Task: estimate the PW91 result for ScNi2Si2 (space group I4/mmm).
Answer: density of electronic states g(E) within roughly 0.2 eV on either side of the Fermi level 0.689 states/eV per atom

Q: What does revTPSS give for BaPbZr2O6 (space group I4mm) (remark: doubtful)?
A: The hole effective mass (harmonic mean over directions) is 1.098 mₑ.

Q: What does PET-OMat-S+D3(BJ) (machine-learned potential) give for AuAlTeSe (space group Pmm2)?
A: The lowest zone-center optical phonon frequency (negative if imaginary) is -75.57 cm-1.

Q: What does rigid-ion Morse (force field) give for NiO (space group R-3m) (under biaxial strain of +3% in the (11-20) plane)?
A: The E_strained − E_unstrained is 18.74 meV atom⁻¹ and the average in-plane stress (σ_xx + σ_yy)/2 (tensile > 0) is 10.42 GPa.

Task: estimate the PW91 result for B2 ZrCu.
Answer: bulk modulus 127 GPa
When ZrCu (amorphous) is measured, the bulk modulus is 121.5 GPa (ultrasonic velocity).

Q: What does PBE give for MoNbTe4 (space group P-6m2)?
A: The density of electronic states g(E) within roughly 0.2 eV on either side of the Fermi level is 0.560 states/eV per atom.

Task: estimate the HSE06 result for a sheet of FeSe (remark: doubtful).
Answer: calculated bandgap energy 0.0 eV

Task: estimate the GFN1-xTB (tight binding) result for ordered InP0.6As0.4 (space group R3m).
Answer: volume per atom 27 Å^3/atom

Task: estimate the GLLB-SC result for a sheet of MoSeTe (+2.4% in-plane biaxial strain).
Answer: electron effective mass m* 0.45 mₑ

Task: estimate the revPBE result for a sheet of NbS2 (+6% biaxial strain in its plane).
Answer: work function 6.1 eV

Task: estimate the LDA result for ZrTaSiN (space group R3m).
Answer: density of electronic states g(E) within roughly 0.2 eV on either side of the Fermi level 0.422 states/eV per atom and Fermi-surface average of v_F 4.357 10⁵ m/s

Task: estimate the PET-OMat-S (machine-learned potential) result for CrFeCo2P2 (space group P-62m).
Answer: Voigt–Reuss–Hill shear modulus 107.7 GPa, aggregate Young's modulus Y (VRH) 270.6 GPa, elastic stiffness constant C11 324.0 GPa, elastic stiffness constant C12 112.2 GPa, elastic stiffness constant C13 119.1 GPa and elastic stiffness constant C33 322.1 GPa

Q: What does PBEsol give for VNbO4 (space group P21/c)?
A: The length of lattice vector a is 5.527 Å, the unit-cell parameter b is 4.702 Å, the c-axis length is 5.538 Å, the mass density is 5.330 g/cm³, the avg. NN distance r_NN is 1.974 Å and the β (conventional cell) is 115.9 degrees.

Task: estimate the LDA result for ReMoO6 (space group Amm2).
Answer: ΔE_f -2.1 eV atom⁻¹

Task: estimate the PBEsol+D3(BJ) result for a sheet of In3Se2S (+1% in-plane biaxial strain) (remark: doubtful).
Answer: ionization potential 5.9 eV

Task: estimate the PBE result for CdSc2Te4 (space group I-4) (-4.5% [001] uniaxial strain, lateral dimensions fixed) (remark: doubtful).
Answer: hole effective mass (harmonic mean over directions) 1.790 mₑ

Task: estimate the HSE06@PBE result for ordered W0.75Mo0.25Te2 (space group P-6m2) (uniaxial [11-20] strain of -1.2%).
Answer: calculated E_g^dir 1.483 eV

Task: estimate the MACE-MPA-0 (machine-learned potential) result for HfZr2TiN4 (space group P4mm).
Answer: elastic stiffness constant C44 105.3 GPa

Q: What does PBE give for Nb2WCrN4 (space group Fmm2)?
A: The density of electronic states g(E) within roughly 0.4 eV on either side of the Fermi level is 0.298 states/eV per atom, the spin polarization near the Fermi level is 40.05 % and the largest local magnetic moment (spin contribution) is 1.710 μB.

Q: What does PBE+D3(BJ) give for InGa3Te2Se2 (space group P3m1) (remark: without LO-TO splitting)?
A: The highest phonon wavenumber at q = 0 (without LO–TO splitting) is 281 cm-1.

Task: estimate the HSE06 result for ordered Hf0.25Ti0.75O2 (space group C222).
Answer: calculated bandgap energy 3.8 eV

Q: What does MACE-MPA-0 (machine-learned potential) give for SbAuS3 (space group R3c) (0.5 GPa)?
A: The volume per atom is 23 Å^3/atom.

Task: estimate the PBEsol result for InGa3Al2Sb6 (space group Cm) (uniaxial [010] strain of -2.4%).
Answer: d_max from Sb to its first coordination shell 2.786 Å and average lateral strain 0.595 %

Task: estimate the mBJ result for ordered Mg0.375Cd0.625O (space group Pm).
Answer: calculated bandgap energy 1.9 eV

Task: estimate the LAK result for NaLiTa2O6 (space group Pmm2).
Answer: calculated E_g^dir 3.060 eV

Task: estimate the PBE+D3(BJ) result for NbW3S7Se (space group Pm) (+2% [100] uniaxial strain, lateral dimensions fixed).
Answer: calculated bandgap energy 0.0 eV

Task: estimate the PET-MAD-S 1.6 (machine-learned potential) result for Li2CdSb (space group Fm-3m) (remark: without LO-TO splitting).
Answer: highest phonon wavenumber at q = 0 (without LO–TO splitting) 283 cm-1

Q: What does PET-OMat-S (machine-learned potential) give for CoSe (space group P63/mmc) (-3.6% uniaxial strain along [0001], other dimensions held) (remark: without LO-TO splitting)?
A: The highest phonon wavenumber at q = 0 (without LO–TO splitting) is 277 cm-1.

Q: What does LDA give for RuCu2Al6 (space group I4/mmm)?
A: The ΔE_f is -0.2 eV atom⁻¹.

Task: estimate the AM05 result for B2 RuAl.
Answer: volume per atom 13 Å^3/atom
When RuAl (Pm-3m) is measured, the volume is 13.39 Å³/atom (diffraction).

Task: estimate the PBEsol result for SnSi3C4 (space group P-43m) (+0.5% biaxial strain in the (111) plane).
Answer: length of lattice vector a 4.536 Å, mass density 4.467 g/cm³, avg. NN distance r_NN 1.940 Å, distance from silicon to the closest atom in its first coordination shell 1.916 Å, d_max from Si to its first coordination shell 1.923 Å and (111) out-of-plane strain -0.152 %

Task: estimate the PET-OMat-S (machine-learned potential) result for Mg3Y2In3 (space group P-6m2).
Answer: ΔE_f 0.0 eV atom⁻¹